Calculated properties

At the MACE-MPA-0 (machine-learned potential) level, In2NP in P-4m2, #115 (remark: without LO-TO splitting) shows a highest optical phonon frequency at Γ of 403 cm-1. At the DFT-PBEsol level, Pb4MnS2Te3 in C2/m, #12 (+1% biaxial strain in the (001) plane) shows an a-axis lattice constant of 13.62 angstrom, a lattice constant b of 6.203 angstrom, a cell length c of 9.506 angstrom, a ρ of 7.705 g/cm³, a mean NN distance of 2.796 angstrom and a smallest first-neighbour distance of manganese of 2.557 angstrom. At the DFT (LDA) level, ZrTiS3Se in P3m1, #156 (+5.4% shear strain between [1-100] and [0001]) shows a computed bandgap energy of 0.00 eV. At the DFT-PBEsol level, Li2SnN2 in P-3m1, #164 (+1.5% uniaxial strain along [0001]) shows a lowest q = 0 optical phonon frequency ν_opt (minus sign if imaginary) of 252.0 cm-1, a mean electronic dielectric constant ε_∞ of 6.287, an isotropically averaged refractive index n(λ → ∞) of 2.507 and an optical anisotropy Δn (n_e − n_o) of -0.285. According to DFT-PBE, MgGd2Ge2 in P4/mbm, #127 (+1.5% uniaxial strain along [001]) has a mean lateral strain ε_lat of -0.442 %. According to DFT-PBEsol, Te in Pm-3m, #221 (at 2 GPa) has a volume of 30.1 A^3/atom. When Te (P3221) at ambient pressure is measured, the volume is 33.77 Å³/atom (diffraction). At the WC level, Cs2TaNbO6 in Pmm2 (-3.6% biaxial strain in the (001) plane, other dimensions held) shows an elastic strain energy of 38.64 meV atom⁻¹ and a half-trace of the in-plane stress tensor (compression negative) of -10.41 GPa. According to DFT-r2SCAN, erniggliite (Tl2As2SnS6) has a hole conductivity effective mass (directional harmonic mean) of 1.859 m₀. At the DFT-PBE level, Li2NiAlO4 in C2/m, #12 (+1.5% biaxial strain in the (001) plane) shows an electronic DOS in a window of about ±0.2 eV centered on the Fermi energy of 0.204 states/eV per atom, a DOS spin polarization near E_F of 99.99 % and a largest single-site spin moment (m_max) of 0.769 μB. At the DFT-PBE level, YSi2NbO8 in I-4, #82 (+1.5% biaxial strain in the (100) plane, other dimensions held) shows a computed direct gap E_g,dir of 2.656 eV. At the WC level, Cu3Au5 in I4/mmm (-0.8% uniaxial strain along [110]) shows an electronic DOS in a window of about ±0.2 eV centered on the Fermi energy of 0.285 states/eV per atom. At the DFT-PBEsol level, Pb2MgS2Se in P-3m1, #164 (+1% biaxial strain in the (0001) plane) shows a lowest q = 0 optical phonon frequency ν_opt (minus sign if imaginary) of 50.01 cm-1.